{"compound": "monoclinic HfPt2Se5Te", "space_group": "Cm", "method": "HSE06", "theoretical smallest direct gap [eV]": 1.308}
{"compound": "monoclinic Cd4Zn2SeS3Te2", "space_group": "C2", "system": "-3% biaxial strain in the (001) plane", "method": "LAK", "theoretical smallest direct gap [eV]": 1.413}
{"compound": "orthorhombic Ag2GeTe2S", "space_group": "Cmc2_1", "system": "at 3 GPa", "method": "r²SCAN", "theoretical smallest direct gap [eV]": 0.593}
{"compound": "tetragonal ordered Mg0.5Hg0.5SnP2", "space_group": "I-4", "system": "+1.6% uniaxial strain along [001]", "method": "WC", "theoretical smallest direct gap [eV]": 0.462}
{"compound": "ZnGeO3", "space_group": "R-3c", "method": "TASK", "theoretical smallest direct gap [eV]": 2.822}
{"compound": "Ga3AlN4", "space_group": "P-43m", "system": "-0.8% uniaxial strain along [001]", "method": "MN15-L", "theoretical smallest direct gap [eV]": 2.885, "measured": "Ga3AlN4 (alloy, P63mc): band gap 3.95 eV (film, 106 nm, 300 K, spectroscopic ellipsometry)"}
{"compound": "tetragonal Ag4OSe", "space_group": "P4mm", "method": "r²SCAN", "theoretical smallest direct gap [eV]": 1.160}
{"compound": "Sc2ZnO4", "space_group": "R3m", "method": "HSE06", "theoretical smallest direct gap [eV]": 4.663}
{"compound": "trigonal Ba2PbS3", "space_group": "P-3m1", "method": "HSE06", "theoretical smallest direct gap [eV]": 2.811}
{"compound": "monoclinic KAuI2", "space_group": "C2/m", "system": "on the lattice of TlAuI2", "method": "PBEsol", "theoretical smallest direct gap [eV]": 2.802}
{"compound": "Bi2As2STe5", "space_group": "R3m", "method": "rVV10", "theoretical smallest direct gap [eV]": 0.222}
{"compound": "orthorhombic ordered Ga0.6Al0.4As0.2Sb0.8", "space_group": "Imm2", "system": "+0.75% uniaxial strain along [010]", "method": "GW (G0W0@HSE06)", "theoretical smallest direct gap [eV]": 1.169}
{"compound": "rhombohedral ordered Cd0.2Zn0.8Se0.2Te0.8", "space_group": "R3m", "system": "+2.4% biaxial strain in the (10-10) plane, other dimensions held", "method": "HISS", "theoretical smallest direct gap [eV]": 1.425, "energy relative to the unstrained cell [meV/atom]": 11.94, "mean in-plane stress, positive in tension [GPa]": 2.653}
{"compound": "orthorhombic AlBNP", "space_group": "Pmc2_1", "system": "+3% biaxial strain in the (001) plane, other dimensions held", "method": "HSE06", "theoretical smallest direct gap [eV]": 1.514}
{"compound": "KYSSe", "space_group": "R3m", "method": "LAK", "theoretical smallest direct gap [eV]": 3.368}
{"compound": "hexagonal ZnTe", "space_group": "P6_422", "method": "r²SCAN", "theoretical smallest direct gap [eV]": 0.986, "measured": "ZnTe (zincblende, F-43m): band gap 2.28 eV (300 K)"}